Calculated properties

4H diamond (C) in P63/mmc by WC → average volume per atom 5.7 Å³/atom [expt.: C (Fd-3m): volume = 5.67 Å³/atom (293 K, diffraction)]
ZrTiO4 in I-4m2, -0.5% uniaxial strain parallel to [110] by rigid-ion Morse (force field) → average volume per atom 12.9 Å³/atom
TiVSi4 in P21/m by PET-MAD-S 1.6 (machine-learned potential) → average volume per atom 13.4 Å³/atom
HfSiN2O in Cm by PBE → average volume per atom 14.5 Å³/atom
Cs2Ni2Cl3I3 in Cm, AFM stacking of FM (001) layers by vdW-DF → average volume per atom 35.9 Å³/atom
B2PN in P-4m2 by PBE → average volume per atom 8.8 Å³/atom
Cu2FCl in P4/mmm, at a pressure of 8 GPa by PET-OMAD-S (machine-learned potential) → average volume per atom 12.3 Å³/atom
WTa3STe7 in Pm by r²SCAN+rVV10 → average volume per atom 25.7 Å³/atom
wurtzite BAs in P63mc, -2% equibiaxial strain in (0001) by CHGNet 0.3.0 (machine-learned potential) → average volume per atom 13.9 Å³/atom [expt.: unstrained BAs (F-43m): volume = 13.63 Å³/atom (diffraction)]
Tl2Cu2SnS4 in Ibam by MACE-MPA-0 (machine-learned potential) → average volume per atom 23.9 Å³/atom [expt.: volume = 22.58 Å³/atom (175 K, diffraction)]
CuCoNi in I4mm by PBEsol → average volume per atom 10.7 Å³/atom
SnGeSi2O8 in Imm2, at 10 GPa by PBEsol → average volume per atom 9.0 Å³/atom
SiC in P63/mmc by LDA → average volume per atom 8.1 Å³/atom [expt.: SiC (27-layer polytype, R3m): volume = 10.34 Å³/atom (diffraction)]
K3NaCu4Mo4N8 in I-4m2 by PET-OMAD-S (machine-learned potential) → average volume per atom 15.8 Å³/atom
TiGeC2 in P63mc by PBEsol → average volume per atom 12.4 Å³/atom
ZrSi5C4Ge2 in R3 by PBEsol → average volume per atom 14.0 Å³/atom
Sn4GeS3Te2 in R3m, -0.5% biaxial strain in the (0001) plane by PBE → average volume per atom 27.1 Å³/atom
cubic GaN, -2.4% equibiaxial strain in (110) by GFN1-xTB (tight binding) → average volume per atom 12.5 Å³/atom [expt.: unstrained GaN (P63mc): volume = 11.52 Å³/atom (diffraction)]
Ba2ZrTiO6 in P4/mmm, -1% biaxial strain in the (110) plane by rigid-ion Morse (force field) → average volume per atom 13.6 Å³/atom
In3ScN4 in Pm by PBEsol → average volume per atom 15.1 Å³/atom
Al2B3N5 in C2, -1.5% equibiaxial strain in (001) by PBEsol → average volume per atom 7.4 Å³/atom
Ca4CCl4 in I4/mmm by PBEsol → average volume per atom 21.1 Å³/atom
ZnNi2O4 in Fd-3m by PET-OMat-S (machine-learned potential) → average volume per atom 10.3 Å³/atom
NbMoN2 in P-3m1 by PBE → average volume per atom 10.4 Å³/atom
Sn4S2SeTe in Pm by rev-vdW-DF2 → average volume per atom 27.6 Å³/atom
NbZr2O6 in I4/mmm by PBE → average volume per atom 11.0 Å³/atom
Ba2YPaO6 in Fm-3m by PBEsol → average volume per atom 16.7 Å³/atom
half-Heusler ScNiSb by LDA → average volume per atom 17.9 Å³/atom
Be2YN2Cl in P-6m2 by PET-OMat-S (machine-learned potential) → average volume per atom 11.9 Å³/atom
BaPbTi2O6 in P4/mmm, -2.25% biaxial strain in the (001) plane by LDA → average volume per atom 11.7 Å³/atom
Ge3Si3N8 in Pm, -0.8% equibiaxial strain in (010) by PET-MAD-S 1.6 (machine-learned potential) → average volume per atom 11.2 Å³/atom
TiHfCN in P4/mmm, +1% equibiaxial strain in (001) by LDA → average volume per atom 10.7 Å³/atom